DFT results

[rSCAN] SrSc2TiO6 (R32) (remark: doubtful): hole effective mass (harmonic mean over directions) = 1.664 m0
[WC] MgCdZnTe3 (P3m1): hole effective mass (harmonic mean over directions) = 0.229 m0
[rigid-ion Morse (force field)] BaAl2SnO6 (P4/mmm): lowest optical phonon frequency at Γ (imaginary shown as negative) = -140.9 cm-1
[DFT (PBE)] AuAlAsI (R3m): electron effective mass = 0.11 m0
[optB86b-vdW] VWSSe3 (P3m1), +3% (0001) biaxial strain: computed bandgap energy = 0.00 eV
[MACE-MPA-0 (machine-learned potential)] CaBi2O6 (P42/mnm): formation energy from the elements = -1.49 eV atom⁻¹
[r2SCAN meta-GGA] PdNiGeSi (Pm), +2.4% uniaxial strain along [100]: computed bandgap energy = 0.00 eV
[DFT (PBE)] TaGe (F-43m): D(E) averaged from about 0.2 eV below to about 0.2 eV above E_F = 0.792 states/eV per atom, average electron speed at the Fermi level = 3.953 10⁵ m/s
[r2SCAN+rVV10] zinc blende CdTe, under uniaxial strain of -4.5% in the [111] direction: computed minimum direct band gap = 1.014 eV [measured: unstrained CdTe (zincblende, F-43m): band gap = 1.4 eV]
[DFT (PBEsol)] ordered Ge2.5Si0.5N4 (I-4): elastic Debye temperature θ_D = 663.4 K
[DFT (PBEsol)] ordered Cs0.5Na0.5PbCl3 (P4/mmm): V/N = 35.0 Å^3/atom
[DFT-LDA] WMoSe4, sheet, +1.5% biaxial strain in its plane: mean normal membrane stress (tension positive) = 2.158 N/m
[rigid-ion Morse (force field)] rutile GeO2 (P42/mnm): relative total energy (P3121 phase taken as zero) = -32.71 meV per atom
[DFT (PBE)] Hg4SeTe3 (P3m1) (remark: doubtful: it includes the strain energy of another functional's geometry): formation energy from the elements = -0.18 eV atom⁻¹
[DFT (PBEsol)] ordered AlP0.5As0.5 (P3m1), shear strain of +3.6% between the [0001] and [1-100] directions: hole effective mass (harmonic mean over directions) = 0.345 m0, E(ε) − E(0) = 2.911 meV per atom, shear stress component = 1.196 GPa
[DFT (PBEsol)] O3-NaRhO2 (R-3m), +1.5% biaxial strain in the (0001) plane, other dimensions held: static dielectric constant = 10.9
[DFT-LDA] MnFeNiO4 (Imma), +1.6% uniaxial strain along [100]: D(E) averaged from about 0.4 eV below to about 0.4 eV above E_F = 0.466 states/eV per atom, spin polarization P close to the Fermi level = 36.51 %, highest spin magnetic moment among all atomic sites = 3.225 μ_B
[PBE+U] SbCoO3 (R3): computed bandgap energy = 0.00 eV
[r2SCAN meta-GGA] ordered AgGaTe0.5Se1.5 (Fmm2): bulk modulus B_0 = 54 GPa
[DFT (PBE)] ZrCr2N3 (I4/mmm) (remark: not the ground state): V/N = 10.3 Å^3/atom
[DFT (PBEsol)] ZrVN2 (P4/mmm): magnetization M = 0.20 μ_B/atom
[DFT (PBEsol)] TiAg (Pm-3m): V/N = 16.9 Å^3/atom [measured: TiAg (P4/mmm): volume = 17.17 Å³/atom (diffraction)]
[r2SCAN meta-GGA] ordered Hf0.25Zr0.5Ti0.25N (Pmm2), -1.5% (001) biaxial strain: D(E) averaged from about 0.2 eV below to about 0.2 eV above E_F = 0.345 states/eV per atom, E(ε) − E(0) = 9.184 meV per atom, average of the two in-plane principal stresses (tension taken as positive) = -8.536 GPa
[revPBE] chromatite (CaCrO4): electron effective mass = 1.49 m0
[r2SCANh] ordered In0.5Ga0.25Al0.25As (R3m): computed minimum direct band gap = 0.875 eV
[GFN1-xTB (tight binding)] rock salt SiC: relative total energy (P3m1 phase taken as zero) = 162.7 meV per atom
[DFT (PBE)] MgMnGe (P4/nmm): cell length a = 3.883 Å, lattice constant c = 6.511 Å, ρ_calc = 5.137 g/cm3, avg. NN distance r_NN = 2.592 Å, shortest Mn–X distance (X in the first shell) = 2.488 Å, longest center-to-vertex distance in the Mn coordination polyhedron = 2.902 Å [measured: a = 3.97, c = 6.552 Å (diffraction)]
[PBE+U] GdIr4In2Si4 (I-42m): cell length a = 6.942 Å, lattice constant c = 8.329 Å
[SevenNet-0 (machine-learned potential)] ordered Ga0.5In0.5N (C2/m): formation energy from the elements = 0.13 eV atom⁻¹
[r2SCAN meta-GGA] HfNbTi2O8 (Pmmm), at 8 GPa: longest center-to-vertex distance in the Hf coordination polyhedron = 2.046 Å, volume change = -3.114 %
[DFT (PBEsol)] CoAgCu (Imm2), at 3 GPa: magnetization M = 0.56 μ_B/atom
[PBE+D3(BJ)] ordered GaTe0.75Se0.25 (P3m1): cell length a = 4.007 Å, lattice constant c = 16.46 Å, ρ_calc = 5.375 g/cm3, avg. NN distance r_NN = 2.540 Å, shortest Te–X distance (X in the first shell) = 2.658 Å, longest center-to-vertex distance in the Te coordination polyhedron = 2.662 Å